At the rev-vdW-DF2 level, TiMo2ReTe8 [Pmm2, #25] shows an average volume per atom of 25.4 A^3/atom.

According to MACE-MPA-0 (machine-learned potential), Ag2La2Si3O10 [I4/mmm, #139] has an average volume per atom of 11.4 A^3/atom.

According to PET-OMat-S (machine-learned potential), K2SeO [P6_3mc, #186] (uniaxial strain ∥ [0001]: -0.8%) has an average volume per atom of 26.8 A^3/atom.

At the PET-OMat-S (machine-learned potential) level, Na2HfMoO6 [R3, #146] (uniaxial strain ∥ [1-100]: +1.5%) shows an average volume per atom of 12.3 A^3/atom.

According to PBE+D3(BJ), nitratine (sodium nitrate) (biaxially strained by +0.75% in the (0001) plane) has an average volume per atom of 12.6 A^3/atom. As measured, unstrained NaNO3 (R-3c) has a volume of 12.69 Å³/atom (diffraction).

According to r²SCAN, AgCu2Al [F-43m] has an average volume per atom of 13.7 A^3/atom.

According to PET-OMat-S (machine-learned potential), Ti2CN [P4/mmm] (+1% biaxial strain in the (100) plane) has an average volume per atom of 10.0 A^3/atom.

According to r2SCAN+D4, CsNO [Amm2, #38] has an average volume per atom of 20.7 A^3/atom.